rocksalt europium(II) selenide by r2SCAN+D3 (remark: without LO-TO splitting) => highest zone-center phonon 140 cm-1 [measured: zone-centre TO phonon = 130 cm⁻¹ (cubic, 4.2 K, Raman scattering)]
spinel mercury chromium sulfide by PET-OMat, harmonic, on a structure that the potential relaxed and DFT didn't (remark: without LO-TO splitting) => highest zone-center phonon 359 cm-1
rocksalt quicklime by PET-OMat, harmonic, on a structure that the potential relaxed and DFT didn't (remark: without LO-TO splitting) => highest zone-center phonon 256 cm-1 [measured: highest zone-centre phonon = 311 cm⁻¹]
hexagonal copper monosulfide by r2SCAN-L (remark: without LO-TO splitting) => highest zone-center phonon 424 cm-1 [measured: CuS (hexagonal, P63/mmc): highest zone-centre phonon = 474 cm⁻¹ (film, Raman spectroscopy)]
PtSe2 (space group P-3m1) by r2SCAN+rVV10 (remark: without LO-TO splitting) => highest zone-center phonon 228 cm-1
stibnite Sb2S3 (space group Pnma) by r2SCAN-L (remark: without LO-TO splitting) => highest zone-center phonon 340 cm-1
hexagonal titanium aluminum carbide 312 (space group No. 194) by HSE06 hybrid DFT (remark: without LO-TO splitting) => highest zone-center phonon 694 cm-1 [measured: highest zone-centre phonon = 663 cm⁻¹ (by Raman scattering)]
cubic CABB (space group No. 225) by LAK (remark: without LO-TO splitting) => highest zone-center phonon 176 cm-1 [measured: highest zone-centre phonon = 177.3 cm⁻¹ (single crystal, multi-wavelength Raman spectroscopy)]
cubic STO by r2SCANh (remark: without LO-TO splitting) => highest zone-center phonon 542 cm-1 [measured: highest zone-centre phonon = 544 cm⁻¹ (cubic perovskite, single crystal, 300 K, infrared ellipsometry)]
alpha-KHF2 (space group I4/mcm) by optB86b-vdW (remark: without LO-TO splitting) => highest zone-center phonon 1472 cm-1 [measured: highest zone-centre phonon = 1450 cm⁻¹ (infrared absorption between 90 and 293 K)]
tetragonal neodymium vanadate (space group No. 141) by SCAN (remark: without LO-TO splitting) => highest zone-center phonon 900 cm-1 [measured: highest zone-centre phonon = 871 cm⁻¹ (Raman)]
rocksalt table salt (space group No. 225) by PET-OMAD, harmonic, on a structure that the potential relaxed and DFT didn't (remark: without LO-TO splitting) => highest zone-center phonon 167 cm-1 [measured: NaCl (Fm-3m): highest zone-centre phonon = 164 cm⁻¹ (film, far-infrared transmission)]
α-tin (space group No. 227) by HSE06 hybrid DFT (remark: without LO-TO splitting) => highest zone-center phonon 194 cm-1 [measured: Sn (alpha (diamond cubic), Fd-3m): highest zone-centre phonon = 196.7 cm⁻¹ (film, 300 K, Raman mapping)]
spinel ZnFe2O4 (space group Fd-3m) by PET-OMat, harmonic, on a structure that the potential relaxed and DFT didn't (remark: without LO-TO splitting) => highest zone-center phonon 633 cm-1 [measured: highest zone-centre phonon = 647 cm⁻¹ (spinel, 300 K, Raman spectroscopy)]
K4Nb6O17 (space group Pna21) by PET-OMAD, harmonic, on a structure that the potential relaxed and DFT didn't (remark: without LO-TO splitting) => highest zone-center phonon 886 cm-1
pyrochlore lanthanum hafnium oxide by revTPSS (remark: without LO-TO splitting) => highest zone-center phonon 750 cm-1 [measured: highest zone-centre phonon = 755 cm⁻¹ (pyrochlore, powder, highest Raman-active mode, F2g, Raman spectroscopy)]
gahnite (zinc aluminate) by HSEsol (remark: without LO-TO splitting) => highest zone-center phonon 796 cm-1 [measured: highest zone-centre phonon = 758 cm⁻¹ (single crystal, Raman)]
trigonal lithium hexafluorozirconate (space group No. 162) by r2SCAN, harmonic (remark: without LO-TO splitting) => highest zone-center phonon 579 cm-1
chalcopyrite copper gallium disulfide by revTPSS (remark: without LO-TO splitting) => highest zone-center phonon 349 cm-1 [measured: highest zone-centre phonon = 372 cm⁻¹ (chalcopyrite, Raman spectroscopy)]
rhombohedral chromium(III) bromide by rVV10 (remark: without LO-TO splitting) => highest zone-center phonon 283 cm-1 [measured: highest zone-centre phonon = 278 cm⁻¹ (rhombohedral BiI3 type, single crystal, Raman spectroscopy)]
BiCu3S3 (space group P212121) by r2SCAN+rVV10 (remark: without LO-TO splitting) => highest zone-center phonon 357 cm-1 [measured: BiCu3S3 (P212121): highest zone-centre phonon = 331 cm⁻¹ (film, Raman)]
monoclinic sodium trititanate (space group No. 11) by AM05 (remark: without LO-TO splitting) => highest zone-center phonon 885 cm-1
hübnerite (manganese(II) tungstate) by vdW-DF3-opt2 (remark: without LO-TO splitting) => highest zone-center phonon 782 cm-1 [measured: highest zone-centre phonon = 885 cm⁻¹ (Raman and IR spectroscopy)]
monoclinic perovskite bismuth manganite (space group No. 15) by optB88-vdW (remark: without LO-TO splitting) => highest zone-center phonon 516 cm-1 [measured: highest zone-centre phonon = 635 cm⁻¹ (monoclinic distorted perovskite, single crystal, 300 K, Raman)]
zincblende aluminum nitride by optB86b-vdW (remark: without LO-TO splitting) => highest zone-center phonon 649 cm-1 [measured: AlN (F-43m): highest zone-centre phonon = 646 cm⁻¹ (film, infrared spectroscopic ellipsometry)]
tetragonal barium tungstate by vdW-DF3-opt2 (remark: without LO-TO splitting) => highest zone-center phonon 912 cm-1 [measured: highest zone-centre phonon = 926 cm⁻¹ (scheelite, single crystal, 300 K, Raman scattering)]
rocksalt rubidium fluoride by PET-MAD, harmonic, on a structure that the potential relaxed and DFT didn't (remark: without LO-TO splitting) => highest zone-center phonon 161 cm-1 [measured: highest zone-centre phonon = 156 cm⁻¹ (far-infrared reflection)]
rocksalt chromium mononitride (space group No. 225) by revPBE (remark: without LO-TO splitting) => highest zone-center phonon 510 cm-1 [measured: CrN (Fm-3m): highest zone-centre phonon = 403 cm⁻¹ (film, 300 K, far-infrared ellipsometry)]
1T-titanium diselenide by rev-vdW-DF2 (remark: without LO-TO splitting) => highest zone-center phonon 295 cm-1
orthorhombic antimony triselenide (space group No. 62) by rev-vdW-DF2 (remark: without LO-TO splitting) => highest zone-center phonon 212 cm-1 [measured: highest zone-centre phonon = 213 cm⁻¹ (at 300 K, by Raman spectroscopy, on a single crystal)]
rhombohedral Sb2Te3 (space group R-3m) by vdW-DF-cx (remark: without LO-TO splitting) => highest zone-center phonon 165 cm-1 [measured: highest zone-centre phonon = 165 cm⁻¹ (rhombohedral, Raman spectroscopy)]
orthorhombic silver(I) tungstate (space group No. 34) by MS2 (remark: without LO-TO splitting) => highest zone-center phonon 873 cm-1 [measured: Ag2WO4 (Fd-3m): highest zone-centre phonon = 912 cm⁻¹ (powder, micro-Raman)]